| Crystal | Symmetry | System | Method | Remark | Result | expt. |
|---|---|---|---|---|---|---|
| PdNi | P-3m1 | -2% biaxial strain in the (0001) plane | GGA-PBEsol | - | magnetic moment per atom 0.47 Bohr magnetons per atom | - |
| α-quartz SiO2 | P3121 | - | LDA | - | mean atomic volume 11.8 A^3/atom | volume 12.56 Å³/atom (298 K, diffraction) |
| Pb$_{7}$Sn | Pmm2, No. 25 | at a pressure of 2 GPa | LDA | - | mean density of states in a window of roughly ±0.2 eV centred on E$_{F}$ 0.228 states/eV per atom | - |
| CuCo | P$\bar{3}$m1, No. 164 | - | EAM (force field) | without LO-TO splitting | highest Γ-point phonon frequency 296 cm-1 | - |
| Ni$_{2}$CoMn | Pmmm, No. 47 | under uniaxial strain of +1.5% in the [010] direction | GGA-PBEsol | - | mean density of states in a window of roughly ±0.2 eV centred on E$_{F}$ 1.062 states/eV per atom; Fermi-surface average of v$_{F}$ 2.446 10⁵ m/s; spin polarization near E$_{F}$ -7.55 %; maximum site-projected spin moment 2.894 Bohr magnetons | - |
| ordered In$_{0.5}$Ga$_{0.5}$P | P3m1, No. 156 | at a pressure of 6 GPa | HSE06@PBE | - | calculated energy band gap 1.59 eV | In0.5Ga0.5P (phase not stated) at ambient pressure: band gap 1.8 eV |
| ReMoSe$_{4}$ | P$\bar{6}$m2, No. 187 | at a pressure of 6 GPa | MS2 | - | mean density of states in a window of roughly ±0.2 eV centred on E$_{F}$ 0.466 states/eV per atom | - |
| Ge$_{5}$Si$_{6}$ | C2/c, No. 15 | at a pressure of 6 GPa | GGA-PBEsol | - | mean atomic volume 16.5 A^3/atom | - |